Calculated properties

formula	symmetry	observed	theory	remark	result
Li$_{2}$Sn$_{2}$S$_{3}$	No. 15	-	HSE06 hybrid DFT	-	calculated smallest direct gap 1.22 eV
CuMgVO$_{4}$	No. 63	-	r2SCAN meta-GGA	-	calculated smallest direct gap 1.54 eV
InAlTe$_{3}$	No. 9	-	HSE06 hybrid DFT	-	calculated smallest direct gap 1.81 eV
CaTm$_{2}$Te$_{4}$	No. 10	-	r2SCANh	4f levels left out	calculated smallest direct gap 1.42 eV; calculated E$_{g}$^SOC 1.12 eV
NaCa4B3N6	Im-3m	-	HSE06 hybrid DFT	-	calculated smallest direct gap 3.95 eV
SrY$_{2}$Te$_{4}$	No. 10	-	HSE06 hybrid DFT	-	calculated smallest direct gap 1.33 eV; calculated E$_{g}$^SOC 1.04 eV
SrZnO$_{2}$	No. 62	SrZnO2 (Pnma): band gap 3.95 eV (nanostructure, optical absorption edge)	HSE06 hybrid DFT	-	calculated smallest direct gap 3.90 eV; calculated E$_{g}$^SOC 3.90 eV
CdSc$_{2}$O$_{4}$	No. 227	-	HSE06 hybrid DFT	-	calculated smallest direct gap 4.50 eV; calculated E$_{g}$^SOC 4.49 eV